MnFe2Ni3 (space group C2/m), -1% uniaxial strain along [100] / PBEsol / lattice parameter a: 12.67 Å / b lattice parameter: 2.461 Å / unit-cell parameter c: 4.301 Å / calculated density: 8.958 g/cc / mean nearest-neighbour distance: 2.442 Å / shortest bond length from Ni to its first coordination sphere: 2.441 Å
K2Zn6O7 (space group P4_2/mnm) / r2SCAN / lattice parameter a: 10.85 Å / unit-cell parameter c: 3.326 Å / calculated density: 4.944 g/cc / mean nearest-neighbour distance: 2.039 Å
Sc2V3Si3 (space group Amm2) / PBE / lattice parameter a: 5.045 Å / b lattice parameter: 13.15 Å / unit-cell parameter c: 7.379 Å
BaTeSe (space group Fmmm), +1% isotropic strain within the (010) plane / PBEsol / lattice parameter a: 8.874 Å / b lattice parameter: 9.539 Å / unit-cell parameter c: 9.839 Å / calculated density: 5.485 g/cc / mean nearest-neighbour distance: 2.892 Å / shortest bond length from Te to its first coordination sphere: 2.766 Å
RbNaH2O2 (space group Pm), -2% uniaxial strain along [001] / PBEsol / lattice parameter a: 4.225 Å / b lattice parameter: 4.010 Å / unit-cell parameter c: 5.795 Å / calculated density: 2.555 g/cc / mean nearest-neighbour distance: 1.475 Å / shortest bond length from Rb to its first coordination sphere: 2.759 Å
PbZnSSe (space group P-6m2) / rev-vdW-DF2 / lattice parameter a: 4.033 Å / unit-cell parameter c: 16.69 Å / calculated density: 5.422 g/cc / mean nearest-neighbour distance: 2.528 Å
RuCuAl (space group F-43m), -3% isotropic strain within the (111) plane / PBE / lattice parameter a: 5.660 Å / calculated density: 7.048 g/cc / mean nearest-neighbour distance: 2.440 Å / shortest bond length from Ru to its first coordination sphere: 2.443 Å / distance from Ru to its farthest first-shell neighbor: 2.482 Å / perpendicular strain ε_⊥ along the (111) normal: 4.894 %
SrZrPd4Si4 (space group P4mm) / PBE / lattice parameter a: 4.196 Å / unit-cell parameter c: 9.951 Å / calculated density: 6.794 g/cc / mean nearest-neighbour distance: 2.557 Å
cadmium iodide (space group R-3m) / rVV10 / lattice parameter a: 4.311 Å / unit-cell parameter c: 40.88 Å / calculated density: 5.547 g/cc / mean nearest-neighbour distance: 3.043 Å / shortest interatomic distance involving Cd: 3.043 Å; vs expt.: CdI2 (α, hexagonal): density 5.67 g/cm³ (303 K)
Sn2Si3C4Ge (space group P3m1) / rev-vdW-DF2 / lattice parameter a: 3.168 Å / unit-cell parameter c: 16.80 Å / calculated density: 5.029 g/cc / mean nearest-neighbour distance: 2.042 Å
Mn2NiAuSb2 (space group R3m), +0.5% isotropic strain within the (0001) plane / PBE / lattice parameter a: 4.375 Å / unit-cell parameter c: 21.55 Å / calculated density: 8.491 g/cc / mean nearest-neighbour distance: 2.596 Å / shortest bond length from Au to its first coordination sphere: 2.724 Å / distance from Au to its farthest first-shell neighbor: 2.838 Å
Sn2SSe3 (space group P-3m1), -3% biaxial strain in the (0001) plane / PBE+D3(BJ) / lattice parameter a: 3.684 Å / unit-cell parameter c: 24.49 Å / calculated density: 5.841 g/cc / mean nearest-neighbour distance: 2.656 Å / shortest bond length from S to its first coordination sphere: 2.592 Å / distance from S to its farthest first-shell neighbor: 2.592 Å
Fe2GaO4 (space group Imma) / PBE+U / lattice parameter a: 5.951 Å / b lattice parameter: 6.037 Å / unit-cell parameter c: 8.593 Å
CoNiGeSi (space group Pmn2_1), +1.2% uniaxial strain parallel to [010] / LDA / lattice parameter a: 3.160 Å / b lattice parameter: 5.272 Å / unit-cell parameter c: 5.751 Å / calculated density: 7.569 g/cc / mean nearest-neighbour distance: 2.266 Å / shortest bond length from Ge to its first coordination sphere: 2.308 Å
Fe3CoS2Se2 (space group Pm), -2% uniaxial strain along [100] / PBEsol / lattice parameter a: 5.016 Å / b lattice parameter: 3.310 Å / unit-cell parameter c: 6.316 Å / calculated density: 7.199 g/cc / mean nearest-neighbour distance: 2.195 Å / shortest bond length from Co to its first coordination sphere: 2.194 Å
Ta7Fe6B2C6 (space group P6/m) / PBE / lattice parameter a: 9.465 Å / unit-cell parameter c: 3.024 Å
CdZnS2 (space group P3m1) / PBEsol / lattice parameter a: 3.937 Å / unit-cell parameter c: 19.59 Å / calculated density: 4.581 g/cc / mean nearest-neighbour distance: 2.383 Å / shortest bond length from Cd to its first coordination sphere: 2.484 Å / distance from Cd to its farthest first-shell neighbor: 2.513 Å
Pb2SeTe (space group C2/m) / rev-vdW-DF2 / lattice parameter a: 12.38 Å / b lattice parameter: 4.400 Å / unit-cell parameter c: 9.214 Å / calculated density: 8.221 g/cc / mean nearest-neighbour distance: 2.949 Å / lattice parameter β (conventional cell): 90.71 °
Cr3Mn3O8 (space group P-1) / PBE+U / lattice parameter a: 6.015 Å / b lattice parameter: 6.050 Å / unit-cell parameter c: 6.076 Å
In3GaAl2P6 (space group P3m1) / PBEsol / lattice parameter a: 4.005 Å / unit-cell parameter c: 19.70 Å / calculated density: 3.968 g/cc / mean nearest-neighbour distance: 2.425 Å
ditungsten carbide (space group Pbcn) / r2SCAN / lattice parameter a: 4.718 Å / b lattice parameter: 6.092 Å / unit-cell parameter c: 5.216 Å / calculated density: 16.82 g/cc / mean nearest-neighbour distance: 2.108 Å; vs expt.: a = 4.719, b = 6.017, c = 5.181 Å (single crystal, single-crystal X-ray diffraction, on the paper's own axes); W2C (hexagonal close-packed, P63/mmc): density 17.2 g/cm³ (directly measured density)
Ho8Nd4Co5Bi (space group Immm) / PBE / lattice parameter a: 9.525 Å / b lattice parameter: 9.526 Å / unit-cell parameter c: 10.02 Å
2H-AuAlO2, +0.5% isotropic strain within the (0001) plane / PBEsol / lattice parameter a: 2.921 Å / calculated density: 9.390 g/cc / mean nearest-neighbour distance: 1.979 Å / shortest bond length from Al to its first coordination sphere: 1.933 Å / distance from Al to its farthest first-shell neighbor: 1.933 Å / perpendicular strain ε_⊥ along the (0001) normal: -0.210 %
Al2PAs (space group R3m), +0.5% isotropic strain within the (0001) plane / PBEsol / lattice parameter a: 3.961 Å / unit-cell parameter c: 19.26 Å / calculated density: 3.042 g/cc / mean nearest-neighbour distance: 2.397 Å / shortest bond length from Al to its first coordination sphere: 2.372 Å / distance from Al to its farthest first-shell neighbor: 2.457 Å
SnSi4C2Ge3 (space group Cm), +2% uniaxial strain parallel to [001] / PBEsol / lattice parameter a: 12.14 Å / b lattice parameter: 3.642 Å / unit-cell parameter c: 9.050 Å / calculated density: 4.503 g/cc / mean nearest-neighbour distance: 2.074 Å / shortest bond length from Si to its first coordination sphere: 1.892 Å
t-hafnia / PBEsol / lattice parameter a: 3.552 Å / unit-cell parameter c: 5.131 Å / calculated density: 10.80 g/cc; vs expt.: HfO2 (phase not stated): density 10.1 g/cm³
Sn2Ge2Se3Te (space group Pm), -0.8% uniaxial strain parallel to [010] / rev-vdW-DF2 / lattice parameter a: 4.667 Å / b lattice parameter: 4.054 Å / unit-cell parameter c: 11.34 Å / calculated density: 5.785 g/cc / mean nearest-neighbour distance: 2.712 Å / shortest bond length from Sn to its first coordination sphere: 2.790 Å
TaNb3N4 (space group P-6m2) / PBEsol / lattice parameter a: 5.864 Å / unit-cell parameter c: 2.860 Å / calculated density: 10.05 g/cc / mean nearest-neighbour distance: 2.208 Å / shortest bond length from Nb to its first coordination sphere: 2.213 Å / distance from Nb to its farthest first-shell neighbor: 2.224 Å
β-gallium(II) sulfide, -1.5% uniaxial strain parallel to [1-100] / PBE+D3(BJ) / lattice parameter a: 3.550 Å / unit-cell parameter c: 15.47 Å / calculated density: 3.967 g/cc / mean nearest-neighbour distance: 2.329 Å / shortest bond length from S to its first coordination sphere: 2.329 Å / distance from S to its farthest first-shell neighbor: 2.338 Å; vs expt.: unstrained GaS (2H hexagonal (beta), P63/mmc): a = 3.587, c = 15.504 Å (X-ray diffraction); unstrained GaS (hexagonal (lamellar), P63/mmc): density 3.86 g/cm³
TiRuAs (space group P-62m), under 2 GPa pressure / PBEsol / lattice parameter a: 6.364 Å / unit-cell parameter c: 3.738 Å / calculated density: 8.508 g/cc / mean nearest-neighbour distance: 2.512 Å / average nearest-neighbor distance at the 9-coordinate As site: 2.569 Å
tungsten mononitride (space group P6_3mc) / PBE / lattice parameter a: 2.918 Å / unit-cell parameter c: 6.457 Å / calculated density: 13.80 g/cc / mean nearest-neighbour distance: 2.005 Å; vs expt.: WN (phase not stated): density 15940 kg/m³
ScCu3Se3 (space group R-3), under 5 GPa pressure / r2SCAN / lattice parameter a: 6.677 Å / unit-cell parameter c: 18.95 Å / calculated density: 6.436 g/cc / mean nearest-neighbour distance: 2.426 Å / shortest bond length from Se to its first coordination sphere: 2.383 Å / distance from Se to its farthest first-shell neighbor: 2.699 Å; vs expt.: ScCu3Se3 (trigonal, P-3) at ambient pressure: density 6.5 g/cm³ (X-ray)